- orthorhombic CsNO2 [Imm2]: r2SCAN+rVV10 formation energy from the elements -1.01 eV atom⁻¹ [measured: CsNO2 (Pm-3m): formation enthalpy -85 kcal/mol (298 K)]
- cubic ScV2Al20 intermetallic [Fd-3m]: BEEF-vdW formation energy from the elements -0.17 eV atom⁻¹
- Ru: PBE formation energy from the elements 0.00 eV atom⁻¹
- tetragonal holmium iridium platinum silicide HoIrPtSi2 [P4/nmm]: r²SCAN formation energy from the elements -1.20 eV atom⁻¹
- orthorhombic AlTlSiS4 [I222]: HSE06 formation energy from the elements -0.94 eV atom⁻¹
- NaBa2VO5 [P21/m]: r2SCANh formation energy from the elements -2.81 eV atom⁻¹
- BaFeO3 [P-3m1]: r2SCAN+U formation energy from the elements -2.13 eV atom⁻¹
- orthorhombic Mo3Sc2O12: r²SCAN formation energy from the elements -2.68 eV atom⁻¹
- cubic rhodium beryllium silicide Rh2BeSi [Fm-3m]: r²SCAN formation energy from the elements -0.85 eV atom⁻¹
- rhombohedral Sr2RhIr3 intermetallic [R-3m]: r²SCAN formation energy from the elements -0.32 eV atom⁻¹
- wurtzite BP [P63mc]: r2SCAN+rVV10 formation energy from the elements -0.48 eV atom⁻¹ [measured: BP (cubic, F-43m): formation enthalpy -29 kcal/mol (295 K, from violet phosphorus)]
- triclinic Re4AgLi3O8F16 [P1]: r2SCAN+rVV10 formation energy from the elements -2.31 eV atom⁻¹
- orthorhombic lithium magnesium nitride LiMgN [Fddd]: r2SCAN+rVV10 formation energy from the elements -0.75 eV atom⁻¹
- hexagonal CuBiTeSe [P63mc]: r2SCAN+rVV10 formation energy from the elements -0.21 eV atom⁻¹
- tetragonal RhCuZn2 intermetallic [P4/mmm]: LDA formation energy from the elements -0.34 eV atom⁻¹
- cubic barium tantalum oxide BaTa2O6 [Fm-3m]: r²SCAN formation energy from the elements -3.21 eV atom⁻¹
- orthorhombic lithium cadmium chloride Li2CdCl4 [Imma]: r2SCAN+rVV10 formation energy from the elements -1.82 eV atom⁻¹
- SmIr2Si2 [I4/mmm]: PBEsol formation energy from the elements -1.11 eV atom⁻¹
- SnTi2C MAX phase: r²SCAN formation energy from the elements -0.80 eV atom⁻¹
- YIr3B2 [P6/mmm]: PBEsol formation energy from the elements -0.70 eV atom⁻¹
- YOCl [R-3m]: r²SCAN formation energy from the elements -3.44 eV atom⁻¹ [measured: YOCl (P4/nmm): formation enthalpy -1005 kJ/mol (powder, 298 K, solution calorimetry in 4 N HCl)]
- hexagonal RaRh intermetallic [P63/mmc]: r²SCAN formation energy from the elements -0.07 eV atom⁻¹
- tetragonal Pd4In intermetallic [I4/m]: r²SCAN formation energy from the elements -0.41 eV atom⁻¹
- rock-salt YS [Fm-3m]: r²SCAN formation energy from the elements -2.26 eV atom⁻¹